With DFT (LDA), we obtain for AuAl [R-3m] a mean atomic volume of 16.1 Å3/atom.

With PBE+U, we obtain for Ni2VP2O9 [I4cm] a mean atomic volume of 12.9 Å3/atom.

With DFT-r2SCAN, we obtain for Cd5 Se1 Te4 [I-4] ([110] axis strained uniaxially by +4.5%) a me* of 0.09 mₑ.

Calculations on Ag1 Hg1 S3 Sb1 [Cc] (in the AgHgAsS3 lattice) with DFT (LDA) yield a hole conductivity effective mass (directional harmonic mean) of 0.373 mₑ.

With DFT-PBEsol, we obtain for Sn1 Te2 [Fd-3m] a mass density of 6.855 g/cm^3, an average nearest-neighbor distance ⟨dNN⟩ of 2.971 Å, a unit-cell parameter a of 11.32 Å and an average of the 3 shortest interatomic distances from the Te site of 2.971 Å.

With DFT-PBE, we obtain for Cs2 Hf1 S3 [P21/m] ([001] axis strained uniaxially by -2.25%) a calculated E_gap of 1.55 eV.

Calculations on Mo1 O6 Pb2 Ti1 [Fm-3m] (in the Ba2TiMoO6 lattice) with DFT-r2SCAN (remark: doubtful) yield a spin polarization near EF of 86.37 % and a max. atomic spin moment ms of 1.450 μ_B.

Calculations on Mn6GaSn [P-6m2] with DFT-PBE (remark: not the ground state) yield a net spin moment of 1.29 μ_B/atom.

With PET-OMAD-S (machine-learned potential), we obtain for Cd1 Mg1 O3 Zn1 [P3m1] ([0001] axis strained uniaxially by +3%) a strain energy of 6.195 meV per atom and a longitudinal stress in uniaxial tension (+) or compression (−) of 5.152 GPa.

Calculations on hexagonal InGaO3 [P63/mmc] (P = 6 GPa) with DFT-PBEsol yield a unit-cell parameter a of 3.297 Å, a cell parameter along the c axis of 11.93 Å, a mass density of 6.875 g/cm^3, an average nearest-neighbor distance ⟨dNN⟩ of 1.972 Å, a shortest bond length from Ga to its first coordination sphere of 1.903 Å and a distance from gallium to the furthest atom in its first coordination sphere of 1.940 Å. When InGaO3 (P63/mmc) at ambient pressure is measured, a = 3.31, c = 12.039 Å (diffraction).

With DFT-HSE06, we obtain for Br12 Pt1 Rb4 Sn1 [P-3m1] a calculated E_gap of 2.44 eV.

Calculations on Mo1 O2 Pb1 S1 [P4/mmm] with DFT-PBE (remark: doubtful: it includes the strain energy of another functional's geometry) yield a ΔEf of -1.07 eV per atom.

With r2SCAN+D3(BJ), we obtain for W3NbS4Te4 [Pm] a density of states within about 0.4 eV of the Fermi energy of 0.333 states/eV per atom.

With SevenNet-l3i5 (machine-learned potential), we obtain for Hg1 P2 Ru1 [R3m] (P = 6 GPa) a mean atomic volume of 19.4 Å3/atom.

With PBE+D3(BJ), we obtain for S3 Sb4 Te3 [C2/m] ([001] axis strained uniaxially by -1.2%) a unit-cell parameter a of 20.24 Å, a lattice parameter b of 4.083 Å, a cell parameter along the c axis of 6.822 Å, a mass density of 5.710 g/cm^3, an average nearest-neighbor distance ⟨dNN⟩ of 2.765 Å and a shortest bond length from S to its first coordination sphere of 2.588 Å.

With DFT-PBEsol, we obtain for a two-dimensional structure of Nb2 S1 Se2 Te1 (in-plane uniaxial ε = +2%, ⊥ shortest lattice translation) a unit-cell parameter a of 3.396 Å, a lattice parameter b of 6.104 Å, an average nearest-neighbor distance ⟨dNN⟩ of 2.548 Å, a vertical height h between the lowest and highest atoms of 3.462 Å, a shortest bond length from Nb to its first coordination sphere of 2.434 Å and a distance from niobium to the furthest atom in its first coordination sphere of 2.821 Å.

With DFT-PBEsol, we obtain for Al4 Mg1 Mn2 Ni1 [Pmmm] a density of states within about 0.2 eV of the Fermi energy of 0.488 states/eV per atom, a spin polarization near EF of -1.94 % and a max. atomic spin moment ms of 2.494 μ_B.

With DFT-PBE, we obtain for wurtzite CuI ([0001] axis strained uniaxially by +0.8%) a strain averaged over the two transverse directions of -0.206 %.

With DFT-PBEsol, we obtain for Na2Cd3Se4 [P-43m] (remark: doubtful) a direction-averaged optical dielectric constant of 6.524.

Calculations on Mo1 N5 Nb2 Zr2 [R3m] with r2SCAN+rVV10 (remark: doubtful) yield a density of states within about 0.2 eV of the Fermi energy of 0.458 states/eV per atom.

Calculations on Nb2 Ru5 Ta3 [P4/mmm] (-3% (110) biaxial strain) with DFT (LDA) yield a density of states within about 0.2 eV of the Fermi energy of 1.025 states/eV per atom.

Calculations on Sb [Im-3m] with DFT (LDA) yield a compression modulus of 74 GPa. In experiments on Sb (R-3m), the bulk modulus is 41.1 GPa (298 K).

With MACE-MPA-0 (machine-learned potential), we obtain for Ca1 Cu1 O2 [P4/mmm] a compression modulus of 126 GPa. When it is measured, the bulk modulus is 96 GPa.

With DFT-PBE, we obtain for Au4 Zr1 [Pnma] a unit-cell parameter a of 5.106 Å, a lattice parameter b of 4.953 Å, a cell parameter along the c axis of 14.57 Å, a mass density of 15.85 g/cm^3, an average nearest-neighbor distance ⟨dNN⟩ of 2.872 Å and a shortest bond length from Au to its first coordination sphere of 2.838 Å. As measured, it has a = 5.006, b = 4.845, c = 14.294 Å (on the paper's own axes).

Calculations on LaLi2 [P6/mmm] with PET-MAD-S 1.6 (machine-learned potential) yield a Hill-averaged shear modulus GH of 9.58 GPa, an E_VRH of 24.50 GPa, a C11 of 29.69 GPa, a C12 of 12.78 GPa, a C13 of 10.13 GPa and a C33 of 42.18 GPa.

Calculations on alpha-CsCrCl3 (spin-paired calculation) with DFT (LDA) (remark: doubtful: it includes the strain energy of another functional's geometry) yield a ΔE vs. ferromagnetic start of 839.3 meV per Cr atom.

With PBE+U, we obtain for CaV2GeO6 [Cc] a unit-cell parameter a of 10.44 Å, a lattice parameter b of 8.966 Å, a cell parameter along the c axis of 5.543 Å and an angle between the a and c axes of the conventional cell of 104.1 °.

Calculations on cubic MoF6 [Im-3m] with rev-vdW-DF2 yield a mean atomic volume of 18.5 Å3/atom. Measurements on MoF6 (Pnma) find a volume of 14.16 Å³/atom (diffraction).

With optB88-vdW, we obtain for O2 Sn1 Zn1 [P4mm] a C11 of 89.98 GPa, a C12 of 85.38 GPa, a C13 of 7.56 GPa, a C33 of 12.52 GPa and a C44 of -7.56 GPa.

Calculations on C4 Hf1 Mo1 Ti2 [C2/m] with DFT-PBEsol yield a ΔEf of -0.73 eV per atom.

With MACE-MPA-0 (machine-learned potential), we obtain for Ni1 Sb3 Sc5 [P63/mcm] a ΔEf of -0.79 eV per atom.

With DFT-PBEsol, we obtain for Y2MnFeO6 [Fm-3m] a net spin moment of 0.70 μ_B/atom.